Simulation summary

Calculations on CuAu-ordered InGaP₂ (+1% biaxial strain parallel to (001)) with GW (G0W0@PBE) yield a theoretical minimum vertical band gap of 1.284 eV. In the lab, unstrained Ga0.5In0.5P (alloy, F-43m) shows a band gap of 1.9 eV (298 K, direct, random alloy (disordered Ga/In)).
Calculations on tetragonal zinc dichloride (ZnCl₂) [P4₂/nmc, #137] with SevenNet-0+D3(BJ) (machine-learned potential) yield a G_VRH of 8.65 GPa, a Young's modulus E in the Hill approximation of 22.25 GPa, an elastic constant C11 of 54.14 GPa, an elastic constant C12 of 1.05 GPa, an elastic constant C13 of 11.41 GPa and an elastic constant C33 of 16.85 GPa.
Calculations on monoclinic Co₆HfZr₂Si₆ [C2/m, #12] (-0.8% biaxial strain parallel to (001)) with PBEsol yield a theoretical E_gap of 0.00 eV.
With PBE, we obtain for tetragonal Al₂MnCo [P4/mmm, #123] a formation energy from the elements of -0.45 eV per atom.
Calculations on wurtzite CdSe [P63mc] (+3% uniaxial strain along [0001], other dimensions held) with HSE06@PBE yield a theoretical E_gap of 1.30 eV. In the lab, unstrained CdSe (hexagonal, P63mc) shows a band gap of 1.75 eV (293 K).
With PBE, we obtain for a sheet of BiSbGa2Te6 (+3% biaxial strain in its plane) (remark: doubtful) a CBM depth below vacuum of 4.68 eV.
Calculations on orthorhombic NiCu₃ [Cmmm, #65] (-2.4% biaxial strain parallel to (100)) with PBEsol yield an atomic volume of 10.8 Å^3/atom.
Calculations on a nanosheet of zirconium(IV) sulfide (ZrS₂) with PBE yield a VBM depth below vacuum of 6.45 eV.
Calculations on orthorhombic SbGa₂P₃ [Imm2, #44] with PBEsol yield a near-Fermi-level density of states (DOS, window half-width ≈ 0.2 eV) of 0.157 states/eV per atom.
Calculations on monoclinic WMoO₆ [Pm, #6] with rev-vdW-DF2 (remark: doubtful) yield an effective mass of electrons of 0.74 m0.
Calculations on monoclinic NbMoO₄ [C2/m, #12] (+1.2% biaxial strain parallel to (010)) with r²SCAN yield an atomic volume of 11.7 Å^3/atom.
With WC, we obtain for α-lithium metaaluminate (-0.5% biaxial strain parallel to (0001)) an atomic volume of 8.1 Å^3/atom. In the lab, unstrained LiAlO2 (P41212) shows a volume of 10.43 Å³/atom (345 K, diffraction).
Calculations on monoclinic Sr₂MnMoO₆ [P2₁/c, #14] with PBE+U yield an atomic volume of 13.3 Å^3/atom. In experiments on Sr2MnMoO6 (P21/c), the volume is 12.81 Å³/atom (diffraction).
With r2SCAN+rVV10, we obtain for Ge2Ga2Te5 [P-3m1] (+2% biaxial strain in the (0001) plane) (remark: doubtful) a near-Fermi-level density of states (DOS, window half-width ≈ 0.2 eV) of 0.329 states/eV per atom.
With LDA (VWN), we obtain for titanium mononitride (TiN) a near-Fermi-level density of states (DOS, window half-width ≈ 0.2 eV) of 0.405 states/eV per atom and a mean magnitude of the group velocity on the Fermi surface of 7.283 10⁵ m/s.
Calculations on rhombohedral trimanganese tellurate (Mn₃TeO₆) [R3, #146] with PBEsol yield a volumetric mass density of 5.678 g/cm³, an average nearest-neighbor distance of 2.004 Å, a cell length a of 5.308 Å, a lattice constant c of 13.97 Å and an average distance from the Mn site to its 6 nearest neighbors of 2.171 Å. In the lab, Mn3TeO6 (Mg3TeO6 type, R-3) shows a density of 5.19 g/cm³ (pycnometry).